When rhombohedral RbReCl6 (R-3) (+1% equibiaxial strain in (10-10), other strain components zero) is calculated with DFT (r2SCAN), the total magnetic moment per atom is 0.25 μ_B/atom.
When tetragonal ZrScFePd (I4/mmm) is calculated with vdW-DF-cx, the total magnetic moment per atom is 0.13 μ_B/atom.
We ran rVV10 on trigonal VZrPtS6 (P3m1) (in the unit cell of HfZrPtS6) and found that its total magnetic moment per atom is 0.12 μ_B/atom.
We ran DFT-PBEsol on monoclinic Ba2Er2O5 (C2/m) and found that its total magnetic moment per atom is 0.67 μ_B/atom.
When hcp nickel (P63/mmc) is calculated with r²SCAN+SOC, the total magnetic moment per atom is 0.68 μ_B/atom. As measured, Ni (fcc, Fm-3m) has a saturation moment per atom of 0.61 μB.
We ran AM05+U on tetragonal Ba2EuCaMg2 (I4/mmm) (remark: not the ground state) and found that its total magnetic moment per atom is 1.28 μ_B/atom.
When tetragonal Mn2Fe2Ni (I4mm) (uniaxial [001] strain of -0.5%) is calculated with r²SCAN+rVV10, the total magnetic moment per atom is 2.82 μ_B/atom.
We ran DFT (LDA) on RePtMo2S8 (P-6m2) and found that its total magnetic moment per atom is 0.00 μ_B/atom.
When orthorhombic Cu2SnSiO6 (Pmm2) (in the unit cell of Cu2SnGeO6) is calculated with DFT-PBEsol, the total magnetic moment per atom is 0.20 μ_B/atom.
When CoPdCu (Imm2) is calculated with hybrid DFT (HSE06) (remark: doubtful: it relaxed to a cell whose proportions differ from the given one's by over 8%), the total magnetic moment per atom is 0.82 μ_B/atom.
When hexagonal VZn2 (P6/mmm) (in the unit cell of VCu2) is calculated with PBEsol+SOC, the total magnetic moment per atom is 0.40 μ_B/atom.
When D019 Fe3Sn (P63/mmc) (+2.4% biaxial strain in the (0001) plane) is calculated with DFT (r2SCAN), the total magnetic moment per atom is 2.03 μ_B/atom. Experiment gives unstrained Fe3Sn (P63/mmc) a saturation moment per atom of 1.7 μB (single crystal, 2 K, SQUID magnetometry).